Calculated properties

r²SCAN+rVV10 run on alpha-NaOH (space group Cmcm) finished: average volume per atom = 10.2 Å³ per atom; vs lab value: NaOH (P21/m): volume = 10.98 Å³/atom (diffraction)
r²SCAN run on lithium triniobate (space group P2₁/c) finished: single-crystal elastic constant C46 = -5.1 GPa
r²SCAN run on WPd₆Cu intermetallic (space group P4/mmm) finished: electronic DOS at the Fermi energy = 0.42 per eV per atom
r²SCAN+rVV10 run on Ca₆Sb₃O₂ (space group I4/mmm) finished: optical absorption per unit volume of a small spherical particle in water between 400 and 700 nm = 3.9 μm²/μm³, optical absorption per unit volume of a small spherical particle in water between 700 and 1350 nm = 13 μm²/μm³
r²SCAN+rVV10 run on C₂H₆O₆S₂Zn (space group Cc) finished: nearest-neighbour H–O distance = 0.99 Å, nearest-neighbour H–C distance = 1.09 Å, nearest-neighbour O–S distance = 1.53 Å, nearest-neighbour Zn–O distance = 2.00 Å
r²SCAN run on ScMnZn17 (space group R3m) finished: free-carrier plasma frequency = 4.01 eV, rms electron group velocity at EF = 6.09 ×10⁵ m/s, ρλ = 20.1 ×10⁻¹⁶ Ω m², minimum plasma frequency = 3.83 eV, largest principal value of ωp = 4.35 eV, resistivity × MFP along the best axis = 17.7 ×10⁻¹⁶ Ω m²
r²SCAN run on La₂IrPdAg intermetallic (space group P4/nmm) finished: ΔEf = -0.65 eV per atom
r²SCAN+rVV10 run on C2H10N2O6P2Zn2 (space group P21/c) finished: single-crystal elastic constant C44 = 13.0 GPa, single-crystal elastic constant C55 = 27.3 GPa, single-crystal elastic constant C66 = 17.6 GPa, single-crystal elastic constant C15 = 11.6 GPa, single-crystal elastic constant C25 = 7.7 GPa, single-crystal elastic constant C35 = 20.5 GPa